First-principles data

r²SCAN run on Ca3AlN3 (P21/c) finished: static relative permittivity = 17.6
a relaxation time of 10 fs in r2SCAN with spin-orbit coupling run on KLi3TiSe4 (R3m), temperature: 600, doping: 21 finished: n-type PF_max (600 K, τ = 10 fs) = 25.5 μW/(cm K²), power factor S²σ at optimal hole doping at 600 K for a relaxation time of 10 fs = 29.8 μW/(cm K²)
r2SCAN, with polar phonons by Feynman's polaron run on NaZnP (P4/nmm) finished: large-polaron mass m_pol (electrons) = 0.305 m_e
r²SCAN run on BaRh2B2 (I4/mmm), element: Rh finished: average Rh 3d5/2 screening shift = 0.50 eV
r2SCAN+U run on Li6NiCo2O6F3 (C2/m) finished: mass density = 4.26 g/cm^3, energy relative to the most stable decomposition products = 8 meV atom⁻¹
r2SCAN+D4 run on zirconium tetrachloride (I41/amd) finished: magnetization M = 0.00 μB per atom
r²SCAN run on CaCdIn4Sn2 (P4/mmm) finished: average volume per atom = 26.2 A^3/atom
r²SCAN run on TlCuHfSe3 (Cmcm) finished: ion-clamped dielectric constant = 10.44, wavenumber of the softest optical phonon = 27 cm-1, maximum phonon frequency ω_max at Γ (with NAC) = 220 cm-1, maximum principal refractive index n_max = 3.39, average Born effective charge of Tl = 2.39 e
r²SCAN run on PrAlO3 (Pm-3m) finished: formation enthalpy = -3.57 eV/atom
r²SCAN run on alpha-trisodium phosphate (P-421c) finished: max. thickness-shear k² = 6.3 %, maximum effective transverse piezoelectric coefficient e31,f = 0.57 C/m², (e31,f²/ε)_max = 4.5 GPa
r2SCAN+rVV10 run on Rb2AgAsCl6 (Fm-3m) finished: average volume per atom = 26.9 A^3/atom
PBEsol run on ScTa2C3 (P-3m1) finished: average volume per atom = 11.3 A^3/atom
r²SCAN run on LiInGa (Cmcm) finished: average volume per atom = 19.2 A^3/atom
r²SCAN run on ZnICl (I212121) finished: proportion of κL due to wave-like phonon tunnelling at 300 K (Boltzmann equation, r2SCAN) = 15 %, κL,max/κL,min at 300 K (r2SCAN, BTE) = 1.51, 300 K lattice thermal conductivity (LTC) in the lowest-κ direction from r2SCAN Boltzmann transport calculations = 0.39 W/(m K), r2SCAN Boltzmann-equation mean phonon linewidth relative to frequency at 300 K = 5.1 %, largest principal value of the r2SCAN BTE lattice thermal conductivity tensor at 300 K = 0.58 W/(m K), r2SCAN BTE mean free path Λ50 at 50% thermal conductivity accumulation at 300 K = 4.1 nm
r²SCAN run on WSbAsO6 (Pc) finished: magnetization M = 0.00 μB per atom
r²SCAN run on LaTh2Sb3 (P-3m1) finished: mass density = 8.06 g/cm^3, energy relative to the most stable decomposition products = 2 meV atom⁻¹, energy of cohesion = 5.16 eV/atom, N(EF) = 0.57 per eV per atom
r²SCAN run on NbMo2Ga (P42/mmc) finished: mass density = 9.36 g/cm^3, energy relative to the most stable decomposition products = 34 meV atom⁻¹, energy of cohesion = 5.35 eV/atom, N(EF) = 0.50 per eV per atom
r2SCAN+rVV10 run on TlSnBr2F (Imm2) finished: calculated VBM–CBM gap = 3.19 eV
HSE06 run on LiLuTi2O6 (R3) finished: ion-clamped dielectric constant = 4.13, lowest optical phonon frequency ω_opt(Γ) = 116 cm-1, maximum phonon frequency ω_max at Γ (with NAC) = 815 cm-1
r2SCAN, for the best-conducting or the mean polarisation run on ScCuSi (P-62m) (remark: above a zero of ε1 at 0.53 eV that is too damped to count) finished: lowest plasmon energy for the most conductive or the average polarisation = 16.79 eV
r2SCAN with independent particles and G0W0's gap, at 193 nm run on K2CdGe2F12 (P-4), gap: G0W0, wavelength: 193, thickness: 500 finished: refractive index at 193 nm (for photon energies below the direct gap) = 1.39, birefringence at 193 nm (if below the direct band gap) = 0.002
HSE06 run on ScSiTe3 (R-3) finished: calculated VBM–CBM gap = 1.32 eV
PBE, from the optical spectrum run on Mg4AlB (P6/mmm), wavelength: 250, thickness: 10 finished: plasma frequency of the Drude term = 5.13 eV
phonons alone in PBEsol, at 300 K run on RbNi3HgS2 (R-3m) finished: electron mean free path λ (300 K) = 25.4 nm
PBEsol with the coupling to phonons run on ZrTc2 (Fd-3m) finished: electronic heat capacity coefficient γel = 22.21 mJ/(mol K²)
HSE06 run on bismuth selenobromide (Pmn21) finished: calculated VBM–CBM gap = 1.89 eV [experiment: BiSeBr (Pnma): optical gap = 1.5 eV (light polarised E parallel to c)]
r²SCAN run on Ni12P5 (I4/m) finished: average volume per atom = 10.8 A^3/atom [experiment: volume = 11.15 Å³/atom (diffraction)]
r2SCAN, an upper bound run on layered perovskite strontium pyroniobate (Cmc21) finished: E_nonpolar − E_polar = 4.3 meV atom⁻¹, barrier height ΔE for switching the polarization from +P to −P = 4.3 meV atom⁻¹
r²SCAN run on La4O5F2 (R-3m) finished: average volume per atom = 16.1 A^3/atom
DD-RSH-CAM with spin-orbit coupling run on RbHgGeF6 (P-1) finished: calculated VBM–CBM gap = 8.18 eV
r²SCAN run on ThOCl2 (P21/m) finished: clamped-ion permittivity ε∞ computed with the r2SCAN functional = 3.99
r²SCAN run on Na2BeTiS4 (I-4) finished: magnetization M = 0.00 μB per atom